| crystal | symmetry | case | functional | remark | net spin moment [μ_B/atom] | observed |
|---|---|---|---|---|---|---|
| Mn2AsCl | P3m1 | - | PBEsol | not the ground state | 2.26 | - |
| nickel zinc oxide (NiZnO2) | P1 | - | PBE | - | 0.00 | - |
| Fe-Co compound FeCo3 | Pmm2 | - | rev-vdW-DF2 | - | 1.75 | - |
| manganese cadmium oxide (MnCdO2) | P4/mmm | on the lattice of MgCdO2 | RPBE | - | 1.24 | - |
| barium iridium manganese oxide (Ba2IrMnO6) | I4/mmm | - | PBE+U | - | 0.00 | - |
| barium iron indium fluoride (BaFeInF7) | C2/c | - | PBE+U | - | 0.40 | - |
| Co-Pd-Ni compound Co2PdNi2 | R-3m | +2% biaxial strain in the (0001) plane, other dimensions held | PBE | - | 1.05 | - |
| ruthenium chromium oxide (RuCrO4) | Pc | - | PBE+U | - | 0.00 | - |
| copper manganese selenide (CuMnSe2) | R-3m | - | PBE | - | 1.00 | - |
| iron nickel oxide (FeNiO2) | C2/m | - | PBE+U | - | 0.00 | - |
| Y-Cr-Mn compound Y2Cr5Mn | R3m | - | PBE | - | 0.00 | - |
| LaEuAl8 | Cmmm | - | PBE | - | 0.70 | - |
| niobium manganese silicide (NbMnSi) | P-62m | +3% biaxial strain in the (0001) plane | PBEsol | - | 0.21 | - |
| Fe-Pt-Ni compound FePtNi | I4mm | on the lattice of FeCoNi | PBEsol | - | 1.24 | - |
| T′-praseodymium cuprate | - | +0.8% biaxial strain in the (001) plane | PBE | - | 0.50 | - |
| Ba2NiCl4I2 | I4/mmm | - | LDA | - | 0.22 | - |
| sodium magnesium vanadium oxide (NaMg4VO7) | P63mc | - | PBE+U | - | 0.00 | - |
| iron cobalt boride (Fe3CoB4) | Pm | - | TPSS | - | 0.48 | - |
| Mn6SbFeO12 | Cm | - | PBE+U | - | 1.45 | - |
| La-Fe-In compound LaFeIn4 | Pmma | - | PBE | - | 0.00 | - |
| manganese tin carbide (Mn3SnC) | Pm-3m | -1% biaxial strain in the (001) plane | PBEsol | - | 0.64 | unstrained Mn3SnC (perovskite, Pm-3m): saturation moment per atom 0.42 μB (ferromagnetic, per Mn atom) |
| vanadium platinum telluride (VPtTe4) | P2/m | +3% biaxial strain in the (100) plane | r2SCAN+rVV10 | - | 0.32 | - |
| Ti-Co-Cu compound TiCoCu2 | Pmmm | - | SCAN | doubtful | 0.09 | - |
| cadmium manganese sulfide (CdMnS2) | Cm | -2.4% uniaxial strain along [010], other dimensions held | PBEsol | - | 0.00 | - |
| Fe-Hg compound FeHg13 | C2/m | - | PBE | - | 0.18 | - |
| PdCo | R-3m | -1.5% biaxial strain in the (0001) plane | r2SCAN | not the ground state | 0.00 | unstrained PdCo (alloy, Fm-3m): saturation moment per atom 1.165 μB (magnetic induction) |
| chromium tantalum carbide (CrTaC2) | P4/mmm | - | rSCAN | - | 0.62 | - |
| FeS | P63/mmc | - | WC | doubtful | 0.09 | - |
| strontium nickel bismuth oxide (Sr2NiBi2O6) | Cmce | - | r2SCAN | - | 0.01 | - |
| Ru-Ni-Al compound RuNi2Al | Fm-3m | - | WC | - | 0.23 | - |
| Li4Fe4As3Bi | P4mm | spins alternating (100) planes | rVV10 | - | 0.00 | - |
| Fe2O3 | R-3c | -4.5% biaxial strain in the (0001) plane | WC | - | 0.40 | unstrained Fe2O3 (γ (maghemite)): saturation moment per atom 0.478 μB |